Simulation summary

formula; space group; case; theory; remark; cell volume per atom [Å³ per atom]; experiment
tetragonal Sn3Si; P-4m2, tetragonal; -; MS2; -; 30.8; -
hexagonal Ti6VSiC4; P-6m2, hexagonal; -; GGA-PBEsol; -; 11.9; -
monoclinic Ag6STeBr2; C2, monoclinic; -; PET-MAD-S 1.6 (machine-learned potential); doubtful: it relaxed to a cell whose proportions differ from the given one's by over 8%; 24.5; -
rutile-type CaBr2; P42/mnm, tetragonal; -; MACE-MPA-0 (machine-learned potential); -; 34.7; CaBr2 (Pnnm): volume = 32.74 Å³/atom (diffraction)
Rb2PtF6; P-3m1; -; GGA-PBE; -; 17.8; -
orthorhombic Si3GeSn2; Imm2, orthorhombic; (001) biaxial strain, ε = +1%; GGA-PBEsol; -; 25.2; -
NaCl-type LaP; -; -; PET-OMat-S (machine-learned potential); -; 27.7; volume = 27.34 Å³/atom (diffraction)
orthorhombic GdZrBi4; Pnnm, orthorhombic; -; PBE+U; -; 29.8; -
orthorhombic DyMnSi; Pnma, orthorhombic; -; GGA-PBE; -; 17.7; -
LiAg7; Fm-3m; +1.6% uniaxial strain along [110]; GFN1-xTB (tight binding); -; 18.5; -
cinnabar HgTe; P3121, trigonal; at p = 4 GPa; PW91; -; 26.8; HgTe (F-43m) at ambient pressure: volume = 34.01 Å³/atom (diffraction)
rhombohedral BeZnSe2; R3m, rhombohedral; -; GGA-PBE; -; 20.4; -
CsCl-type GaNi; -; -; PET-MAD-S 1.6 (machine-learned potential); -; 11.9; volume = 12.02 Å³/atom (diffraction)
orthorhombic TiV2NbO8; Cmmm, orthorhombic; -; PET-OMat-S (machine-learned potential); -; 11.1; -
B1 AlN; -; -; GGA-PBE; -; 8.4; AlN (P63mc): volume = 10.43 Å³/atom (diffraction)
rhombohedral W3MoO12; R-3, rhombohedral; -; GGA-PBE; -; 14.0; -